We ran HSE06 hybrid DFT on ZrPd3Au2 in Cmmm and found that its calculated band gap is 0.00 eV.
We ran HSE06 hybrid DFT on Sr2Pb4Sb3As in Cm and found that its calculated band gap is 0.39 eV.
We ran HSE06 hybrid DFT on KAlPH in P63mc, no. 186 (on the lattice of RbAlPH) and found that its calculated band gap is 3.13 eV.
When zinc-blende GaSb in F-43m (at 3 GPa) is calculated with HSE06 hybrid DFT, the calculated band gap is 1.18 eV. Experimentally, GaSb (ZnS type, F-43m) at ambient pressure has a band gap of 0.7 eV (298 K).
When RuRh3 in P63/mmc, no. 194 is calculated with r2SCAN meta-GGA, the calculated band gap is 0.00 eV.
When alpha-arsenic(III) selenide (+0.75% biaxial strain in the (010) plane) is calculated with TASK, the calculated band gap is 2.05 eV. When unstrained As2Se3 (monoclinic, P21/c) is measured, the optical gap is 2.0 eV (single crystal, 10 K, direct-transition fit to absorption edge).
When K2NaH2F in Cm, no. 8 (-2.4% biaxial strain in the (001) plane) is calculated with mBEEF, the calculated band gap is 4.17 eV.
When Y2O2Se in P-3m1 (-3% uniaxial strain along [11-20], other dimensions held) is calculated with TASK, the calculated band gap is 3.36 eV.
We ran r2SCAN meta-GGA on Sn2OFBr in Cmme, no. 67 (+5.4% shear strain between [010] and [001]) and found that its calculated band gap is 2.02 eV.
We ran B3LYP on TlInH2S2 in P-1, no. 2 and found that its calculated band gap is 2.08 eV.
We ran PBEsol+DMFT on WC-type molybdenum mononitride (+2.25% shear strain between [1-100] and [11-20]) and found that its calculated band gap is 0.00 eV. Experiment gives unstrained MoN (P63mc) a band gap of 0 eV (a metal, no gap).
When NbAlC in P4/nmm, no. 129 is calculated with TM, the calculated band gap is 0.00 eV.
When V2Te in P4/nmm, no. 129 is calculated with r2SCAN+rVV10, the calculated band gap is 0.00 eV.
When VIrMn in P63/mmc, no. 194 is calculated with r2SCAN meta-GGA, the calculated band gap is 0.00 eV.
We ran HLE17 on ε-InSe in P-6m2 (+2.4% uniaxial strain along [0001]) and found that its calculated band gap is 1.10 eV. In the lab, unstrained InSe (P-6m2) shows a band gap of 1.31 eV (4 K, near-band-edge photoluminescence peak).
When layered hexagonal MgMoN2 (+3% biaxial strain in the (0001) plane) is calculated with HSE12, the calculated band gap is 0.83 eV.
When Mg4ZnCd3Ga4 in P-43m, no. 215 is calculated with MS-PBEl, the calculated band gap is 0.00 eV.
When Cs3RbAu2P2 in Pm (-1.5% biaxial strain in the (001) plane) is calculated with HSE06 hybrid DFT, the calculated band gap is 1.28 eV.
When Al2B3P4Sb in R3m is calculated with HSE06 hybrid DFT, the calculated band gap is 1.07 eV.
When RbHgGaF6 in P312, no. 149 is calculated with HISS+SOC, the calculated band gap is 6.02 eV.
When Hf4TiS6Se4 in P3m1, no. 156 (+1% uniaxial strain along [1-100], other dimensions held) is calculated with HLE17, the calculated band gap is 0.48 eV.
We ran AM05 on BaLaAgS3 in Cmcm, no. 63 and found that its calculated band gap is 1.87 eV.
When A15 Ta3Au in Pm-3n, no. 223 (-1% biaxial strain in the (001) plane) is calculated with r2SCAN+SOC, the calculated band gap is 0.00 eV. When unstrained Ta3Au (A15, Pm-3n) is measured, the band gap is 0 eV (a metal, no gap).
We ran HSE06 hybrid DFT on In4SSe5 in C2/m, no. 12 (remark: doubtful) and found that its calculated band gap is 0.34 eV.